Computed values

| Crystal | Space group | System | Method | Remark | Result | measured |
|---|---|---|---|---|---|---|
| Ga$_2$InAs$_2$Sb | No. 44 | (100) face, thickness t = 8.4 Å | DFT-r2SCAN | - | IP 4.94 eV | - |
| KInF3 | R-3 | - | DFT-PBEsol | - | volume per atom 18.4 Å³/atom | - |
| Ba4SiCl4 | C2/m | (010) surface, 9.3 Å film | PET-MAD-S 1.6+D3(BJ) (machine-learned potential) | - | surface energy per unit area 0.51 J/m^2 | - |
| Zn$_2$Au$_2$LaBa | No. 164 | In$_\text{Zn}$, 1 out of 8 | DFT-r2SCAN | - | unit-cell edge length a 4.663 angstrom; c-axis lattice parameter 8.332 angstrom; mean distance between the dopant and its 3 nearest neighbours 2.785 angstrom; relative change in mean atomic volume 1.669 % | - |
| SnTl$_2$HgI$_4$ | No. 12 | (010) face, thickness t = 7.0 Å | HSE12s | - | theoretical minimum direct band gap 2.093 eV | - |
| CrKO$_2$ | No. 194 | (11-20) face, thickness t = 6.1 Å | DFT-HSE06 | not the ground state | surface energy per unit area 1.01 J/m^2 | - |
| Bi$_3$Ag$_2$Au$_3$ | No. 193 | Ag$_\text{Au}$[0], 32-site supercell | r2SCAN+SOC | doubtful: the cells may differ in a second way, such as a distortion that only some of them made, so their differences needn't come from the stated change | DOS near E$_F$ (about ±0.4 eV) 0.350 states/eV per atom | - |
| BiSn$_3$Te$_4$ | No. 166 | (10-10) face, thickness t = 4.0 Å | DFT-HSE06 | doubtful: the cells may differ in a second way, such as a distortion that only some of them made, so their differences needn't come from the stated change | WF 5.06 eV | - |
| AlAgZr | No. 194 | Zn$_\text{Al}$, 1 out of 12 | DFT-r2SCAN | - | ΔE$_{sub}$ 0.40 eV | - |
| Pd$_9$TaMg$_2$ | No. 123 | In$_\text{Mg}$, 1 out of 8 | DFT-r2SCAN | - | unit-cell edge length a 3.930 angstrom; c-axis lattice parameter 11.88 angstrom; mean distance between the dopant and its 12 nearest neighbours 2.821 angstrom; relative change in mean atomic volume 0.449 % | - |
| Ba2Ag3Sn5 | C222 | Y substituting for Ba, 1 in 6 | DFT-PBEsol | - | ΔE$_{sub}$ 1.34 eV | - |
| B2 PtSc | No. 221 | (110) face, thickness t = 13.8 Å | HSE12 | - | WF 3.64 eV | - |
| Ag$_8$Au | No. 139 | - | DFT-PBEsol | - | DOS near E$_F$ (about ±0.2 eV) 0.250 states/eV per atom | - |
| Mg4PdAg2 | R-3m | neutral Mg-on-Pd antisite, 28-atom cell, from the pure elements | rev-vdW-DF2 | doubtful: it includes the strain energy of another functional's geometry | ΔE$_f$ 1.55 eV | - |
| GaRhVTi | No. 216 | - | DFT-PBEsol | doubtful: the moment doesn't fit the electron count, so bands are partly filled on this k-mesh | DOS near E$_F$ (about ±0.4 eV) 0.419 states/eV per atom; spin polarisation near the Fermi level -56.72 %; maximum local spin moment 2.214 μ_B | - |
| Cd$_2$MgS$_2$Se | No. 44 | Bi$_\text{Se}$, 1 out of 5 | TM | - | total magnetic moment per cell 1 μ_B; maximum local spin moment 0.295 μ_B | - |
| α-TiO | C2/m | - | DFT-r2SCAN | - | unit-cell edge length a 9.320 angstrom; b-axis lattice constant 4.136 angstrom; c-axis lattice parameter 5.844 angstrom; calculated density 4.933 g/cm^3; average nearest-neighbor distance 2.043 angstrom; β (conventional cell) 107.4 deg | a = 5.862, b = 4.143, c = 9.342 Å (monoclinic vacancy-ordered Ti5O5, A12/m1 setting, X-ray powder diffraction, on the paper's own axes), density = 4.93 g/cm³ (α, monoclinic, theoretical density) |
| Ga$_5$InP$_4$As$_2$ | No. 8 | Zn$_\text{Ga}$ (site 4 of 5), 1 out of 15 | DFT-HSE06 | - | theoretical largest spacing between adjacent energy levels near the Fermi level 1.634 eV; theoretical E$_{gap}$ (HOMO-LUMO) 0.000 eV | - |
| Sc3ZrGa12 | P4/mmm | neutral Ga vacancy (site 2 of 5), 32-atom cell | DFT-r2SCAN | - | mean radial displacement of the defect's first coordination shell (positive outward) -0.069 angstrom; largest displacement of a host atom 0.147 angstrom | - |
| RuLaBa$_2$O$_6$ | No. 2 | Cs$_\text{Ba}$, 1 out of 6 | DFT-HSE06 | not the ground state; doubtful | theoretical largest spacing between adjacent energy levels near the Fermi level 0.531 eV | - |
| CuPdMgO$_4$ | No. 74 | V$_\text{Pd}$[0], 28-site supercell | DFT-r2SCAN | - | theoretical E$_{gap}$ (HOMO-LUMO) 0.000 eV | - |
| CuBa$_2$P$_2$O$_8$ | No. 12 | (001) face, thickness t = 19.8 Å | DFT-PBEsol | not the ground state | E$_{vac}$ − E$_{CBM}$ 4.60 eV | - |
| RaAg2SnSe4 | I222 | neutral Se-on-Ag antisite, 32-atom cell | DFT-HSE06 | - | theoretical largest spacing between adjacent energy levels near the Fermi level 1.139 eV; theoretical E$_{gap}$ (HOMO-LUMO) 0.000 eV | - |
| Al$_5$Ru$_6$Ta | No. 65 | V$_\text{Ru}$[0] (next to 7 Al, 6 Ru and 1 Ta), 36-site supercell | DFT-r2SCAN | - | mean radial displacement of the defect's first coordination shell (positive outward) -0.006 angstrom; largest displacement of a host atom 0.036 angstrom | - |
| 2H-SnS2 | P-3m1 | W substituting for Sn, 1 in 9 | DFT-r2SCAN | - | total magnetic moment per cell 2 μ_B; maximum local spin moment 1.404 μ_B | - |
| SnNb | No. 63 | - | MS-B86bl | doubtful: it includes the strain energy of another functional's geometry | formation enthalpy -0.15 eV/atom | - |
| Sn$_4$Au$_5$AgSb$_4$ | No. 2 | - | DFT-PBEsol | - | DOS near E$_F$ (about ±0.4 eV) 0.402 states/eV per atom | - |
| MgZn2S3 | Cmc21 | (100) surface, 5.8 Å film | DFT-r2SCAN | - | IP 6.83 eV | - |
| Al$_4$Ni$_2$MoNb | No. 115 | - | BEEF-vdW | - | DOS near E$_F$ (about ±0.4 eV) 0.850 states/eV per atom | - |
| AlAu$_4$ | No. 198 | (001) face, thickness t = 13.8 Å | r2SCAN+SOC | doubtful: it includes the strain energy of another functional's geometry | surface energy per unit area 1.13 J/m^2 | - |
| Zr$_3$CP | No. 63 | (100) face, thickness t = 6.9 Å | BLYP | - | DOS near E$_F$ (about ±0.2 eV) 0.819 states/eV per atom | - |
| Rh$_3$Ir$_5$ | No. 123 | - | PET-MAD-S 1.6 (machine-learned potential) | - | c$_{44}$ 209.1 GPa; ν (Hill average) 0.231 | - |